Simulation summary

Compound	Symmetry	System	Method	Remark	Result	measured
trigonal ordered Si0.5Ge0.5	P3m1	+2.4% strain applied along the [11-20] axis	SCAN	-	average volume per atom 21.6 Å³ per atom	-
hexagonal SbVS4	P6_3/mmc	without spin polarization	LDA	-	density of electronic states g(E) within roughly 0.4 eV on either side of the Fermi level 0.655 states/eV per atom	-
monoclinic InBO3	P2_1/m	same cell size and shape as LaBO3	PBE	-	average nearest-neighbor distance ⟨d_NN⟩ 1.543 angstrom; avg. NN distance at the In site (12 neighbors) 2.794 angstrom	-
h-BN	P6_3/mmc	-1% strain applied along the [11-20] axis	rev-vdW-DF2	-	m_e* 0.52 mₑ	-
monoclinic HfGe4SiN8	C2/m	-	PET-OMat-S (machine-learned potential)	-	lowest optical-branch frequency at the BZ center (negative for an imaginary mode) 79.47 cm⁻¹	-
α-Si3N4	P31c	-	RPBE+D3	-	computed lowest direct bandgap 4.833 eV	optical gap 5.6 eV (powder, diffuse reflectance edge)
monoclinic NaO3Cl	P2_1/m	-	PBEsol	-	bulk modulus 25 GPa	NaO3Cl (phase not stated): bulk modulus 25.6 GPa (293 K, cubic, from single-crystal elastic constants)
monoclinic V3Bi3N8	Pm	-	PBE	-	m_e* 0.85 mₑ	-
cubic Zn2Nb	Fd-3m	-	PBEsol	without LO-TO splitting	highest phonon wavenumber at q = 0 (without LO–TO splitting) 341 cm⁻¹	-
trigonal CrTiN2	P-3m1	+1% equibiaxial strain in (0001)	PBEsol	-	perpendicular strain ε_⊥ along the (0001) normal -0.708 %	-
rhombohedral Hf3Si4C3Ge4	R3m	-	rVV10	-	density of electronic states g(E) within roughly 0.4 eV on either side of the Fermi level 0.433 states/eV per atom	-
Cd2SSe	P-4m2	+1.5% biaxial strain in the (001) plane	PET-OMat-S (machine-learned potential)	-	strain energy per atom 1.700 meV atom⁻¹; mean in-plane stress σ_∥ (positive = tensile) 0.643 GPa	-